[r²SCAN] Be (space group P6₃/mmc), pressure: 5 GPa (remark: doubtful): room-temperature resistivity = 2.8 μΩ·cm; vs experiment: Be (hexagonal, P63/mmc) at ambient pressure: resistivity = 4 μΩ cm
[GGA-PBEsol] L12 YIn₃, biaxial ε∥ = +1.5%, (001) plane (remark: doubtful): room-temperature resistivity = 13.3 μΩ·cm; vs experiment: unstrained YIn3 (Pm-3m): resistivity = 8 μΩ cm (single crystal, 295 K, four-wire resistance)
[GGA-PBEsol] hexagonal WC (space group P6̄m2), -2.4% axial strain in the [0001] direction: room-temperature resistivity = 9.8 μΩ·cm; vs experiment: unstrained WC (δ-WC, hexagonal, P-6m2): resistivity = 20 μΩ cm
[GGA-PBEsol] anti-NiAs-type NbN, biaxial ε∥ = -1%, (0001) plane: room-temperature resistivity = 14.7 μΩ·cm; vs experiment: unstrained NbN (δ, cubic, B1 (rock-salt), Fm-3m): resistivity = 60 μΩ cm
[GGA-PBEsol] NiAs-type SnCu (space group P63/mmc): room-temperature resistivity = 5.5 μΩ·cm
[r²SCAN] ε-TiH₂ (space group I4/mmm): room-temperature resistivity = 22.2 μΩ·cm; vs experiment: TiH2 (Fm-3m): resistivity = 71 μΩ cm (polycrystal, 298 K, AC impedance at 10 Hz)
[r²SCAN] B2 RuGa (space group Pm-3m), at 4.5 GPa: room-temperature resistivity = 9.3 μΩ·cm
[GGA-PBEsol] AlB2-type ScB2 (space group P6/mmm): room-temperature resistivity = 7.8 μΩ·cm; vs experiment: resistivity = 55 μΩ cm
[r²SCAN] B1 HfC, pressure: 16 GPa: room-temperature resistivity = 10.6 μΩ·cm; vs experiment: HfC (Fm-3m) at ambient pressure: resistivity = 37 μΩ cm (298 K)
[GGA-PBEsol] V (space group Im3̄m), +1.5% axial strain in the [001] direction (remark: doubtful): room-temperature resistivity = 24.3 μΩ·cm; vs experiment: unstrained V (Im-3m): resistivity = 19.9 μΩ cm (295 K, ideal, residual resistivity subtracted)
[r²SCAN] omega-Ti: room-temperature resistivity = 57.1 μΩ·cm; vs experiment: Ti (phase not stated): resistivity = 42 μΩ cm (273 K, bulk metal)
[GGA-PBEsol] Ru₃Cu (space group P6̄m2): room-temperature resistivity = 9.7 μΩ·cm